DFT results

- rhombohedral In2GaAlO6 (11-20) surface (R-3), 10.5 Å thick film: HSE06@PBE calculated band gap 3.01 eV
- SnCrTe3, two-dimensional crystal: revTPSS calculated band gap 0.22 eV
- InGaSe2 (P-3m1): DFT (LDA) calculated band gap 0.21 eV
- monoclinic NbSnS4 (P2/m): optB88-vdW calculated band gap 0.00 eV
- monoclinic MnFeAlGaF10 (Cm): hybrid DFT (HSE06) calculated band gap 3.81 eV
- Cd2ZnS2Se (I-4m2): r2SCAN+D3(BJ) calculated band gap 1.56 eV
- chalcopyrite ZnGeP2 (I-42d): optB86b-vdW+U calculated band gap 1.18 eV [experiment: band gap 2.0 eV (single crystal, absorption edge and electroreflectance)]
- α-cristobalite GeO2 (001) surface, 10.8 Å thick film: HSE06@PBE calculated band gap 4.13 eV [experiment: bulk GeO2 (rutile, P42/mnm): optical gap 5.35 eV (direct-allowed transition)]
- hexagonal NiPt (11-20) surface (P-6m2), 8.0 Å thick film: AM05 calculated band gap 0.00 eV [experiment: bulk Pt0.5Ni0.5 (alloy, disordered fcc, Fm-3m): band gap 0 eV (a metal, no gap)]
- monoclinic Na2AlInSi4O12 (C2): PBE0 calculated band gap 6.80 eV
- monoclinic ordered WS1.25Se0.75 (Cm), two-dimensional crystal, 1-layer: HSE06@PBE calculated band gap 2.36 eV
- tetragonal Cu2HgI4 (P-42m): PBE0 calculated band gap 1.72 eV [experiment: Cu2HgI4 (I-42m): band gap 1.96 eV (film, optical measurement)]
- tetragonal Nb5VAs2 (P-4m2): hybrid DFT (HSE06) calculated band gap 0.00 eV
- hexagonal BaVSe3: PW91 calculated band gap 0.00 eV
- tetragonal KNa3Ta2Nb2O12 (P-4m2): HSE06@PBE calculated band gap 3.72 eV
- 3R-MoS2 (R3m), two-dimensional crystal, 1-layer: HSE06@PBE (remark: doubtful: the step to a band edge, which was taken from another method's bands, may not hold here) calculated band gap 2.44 eV
- InAlP2 (Cm), (010) surface, 8.0 Å film: HSE06@PBE calculated band gap 2.53 eV [experiment: Al0.5In0.5P (alloy, F-43m): smallest direct gap 2.61 eV (film, 6e+17 carriers per cm³, p-type cladding layer in laser structure, photoreflectance)]
- Ru2GaP (P21), (100) surface, 14.1 Å film: DFT (PBE) calculated band gap 0.00 eV
- rhombohedral Pb4SnSe3Te2 (11-20) surface (R3m), 8.9 Å thick film: DFT (PBE) calculated band gap 0.97 eV
- bronze-phase TiO2: DFT (PBEsol) calculated band gap 2.69 eV [experiment: band gap 3.0 eV (TiO2 (B), n-type)]
- trigonal SnSSe (P3m1): DFT (LDA) calculated band gap 0.44 eV [experiment: SnSSe (alloy, P-3m1): band gap 1.59 eV (nanostructure, diffuse reflectance)]
- Hf2MnCo (P4/mmm), (110) surface, 8.8 Å film: LDA (VWN) (remark: doubtful) calculated band gap 0.00 eV
- thortveitite-type In2Ge2O7 (C2/m): DFT (LDA) calculated band gap 2.19 eV [experiment: band gap 4.43 eV]
- orthorhombic AgNO2 (Imm2), two-dimensional crystal, 5 monolayers: HSE06@PBE calculated band gap 2.44 eV